Simulation summary

r²SCAN run on tetragonal SmVO4 (I41/amd, #141) finished: modulus of rigidity (G) = 47.2 GPa, elastic modulus (E) = 127 GPa, transverse contraction ratio = 0.34, D_calc = 5.23 g/cm3, bulk modulus under hydrostatic loading = 132 GPa, universal anisotropic index = 3.7 [measured: bulk modulus = 129 GPa (powder, high-pressure X-ray diffraction in methanol-ethanol-water)]
r2SCAN+rVV10 run on La2AuInTe5 (Cmc21, #36) finished: modulus of rigidity (G) = 21.5 GPa, elastic modulus (E) = 56.3 GPa, transverse contraction ratio = 0.31, D_calc = 7.09 g/cm3, bulk modulus under hydrostatic loading = 48.7 GPa, universal anisotropic index = 0.12
r2SCAN+rVV10 run on Ca3Bi2Sb (P63/mcm) finished: modulus of rigidity (G) = 19.6 GPa, elastic modulus (E) = 50.4 GPa, transverse contraction ratio = 0.29, D_calc = 5.45 g/cm3, bulk modulus under hydrostatic loading = 39.0 GPa, universal anisotropic index = 0.57
r²SCAN run on Sc2SbS (R-3m, #166) finished: modulus of rigidity (G) = 53.1 GPa, elastic modulus (E) = 131 GPa, transverse contraction ratio = 0.24, D_calc = 4.75 g/cm3, bulk modulus under hydrostatic loading = 83.4 GPa, universal anisotropic index = 0.64
r²SCAN run on K2NaTlO3 (P21/c, #14) finished: modulus of rigidity (G) = 18.1 GPa, elastic modulus (E) = 46.9 GPa, transverse contraction ratio = 0.30, D_calc = 4.49 g/cm3, bulk modulus under hydrostatic loading = 38.6 GPa, universal anisotropic index = 0.50
r²SCAN run on pyrite-type RhS2 finished: modulus of rigidity (G) = 47.4 GPa, elastic modulus (E) = 127 GPa, transverse contraction ratio = 0.34, D_calc = 5.87 g/cm3, bulk modulus under hydrostatic loading = 134 GPa, universal anisotropic index = 0.05
r²SCAN run on MgCrB4 (I-4m2, #119) finished: modulus of rigidity (G) = 197 GPa, elastic modulus (E) = 444 GPa, transverse contraction ratio = 0.13, D_calc = 4.01 g/cm3, bulk modulus under hydrostatic loading = 197 GPa, universal anisotropic index = 0.07
r²SCAN run on Sc3IrPd2Sn3 (P-62m) finished: modulus of rigidity (G) = 51.0 GPa, elastic modulus (E) = 134 GPa, transverse contraction ratio = 0.31, D_calc = 8.56 g/cm3, bulk modulus under hydrostatic loading = 117 GPa, universal anisotropic index = 0.56